Calculated properties

sapphire (aluminium oxide), geometry optimized with r2SCAN by r2SCAN with independent particles and HSE06's gap -> high-frequency relative permittivity 2.92 [experimental value: electronic permittivity 3.1 (single crystal, 300 K)]
monoclinic K2Mo3O10 (dipotassium trimolybdate) [C2/c] by PBE0 -> high-frequency relative permittivity 2.85
monoclinic NbAlCa2O6 [P21/c] by LDA -> high-frequency relative permittivity 4.62
B3 aluminium arsenide by RPBE -> high-frequency relative permittivity 9.40 [experimental value: electronic permittivity 8.16]
antifluorite dimagnesium germanide, geometry optimized with r2SCAN by r2SCAN with independent particles and G0W0's gap -> high-frequency relative permittivity 12.5 [experimental value: electronic permittivity 13.9]
tetragonal ZrSiO4 (zirconium orthosilicate) [I41/amd] by HSE06 -> high-frequency relative permittivity 3.68 [experimental value: electronic permittivity 3.84 (zircon, above 10^12 Hz)]
orthorhombic ZnHo2BaO5 [Pnma] by B3LYP -> high-frequency relative permittivity 3.95
orthorhombic gadolinium ferrite by PBEsol -> high-frequency relative permittivity 14.4
antimonselite (antimony(III) selenide), geometry optimized at the r²SCAN+rVV10 level by PBEsol (remark: on the structure from r²SCAN+rVV10) -> high-frequency relative permittivity 17.9 [experimental value: electronic permittivity 13.7 (Sb2S3 type, single crystal, in the basal plane, 300 K, infrared reflectivity)]
galena (lead sulphide) by HSE06 -> high-frequency relative permittivity 13.1 [experimental value: electronic permittivity 17.2 (cubic)]
scheelite strontium tungsten oxide by LDA -> high-frequency relative permittivity 3.76
triclinic K2Mo2O7 (dipotassium dimolybdate) [P-1] by HSEsol -> high-frequency relative permittivity 3.04
Mg2Si [Fm-3m] by r2SCAN0 -> high-frequency relative permittivity 11.5 [experimental value: electronic permittivity 13.3]
LiI [Fm-3m] by PBE0 -> high-frequency relative permittivity 3.85 [experimental value: electronic permittivity 3.8 (tabulated)]
rutile zinc difluoride [P42/mnm], geometry optimized with r2SCAN by HSE06 (remark: on the structure from r²SCAN) -> high-frequency relative permittivity 2.30
orthorhombic lead hafnium oxide [Pbam], crystal structure from r2SCAN with D4 dispersion by r2SCAN -> high-frequency relative permittivity 5.56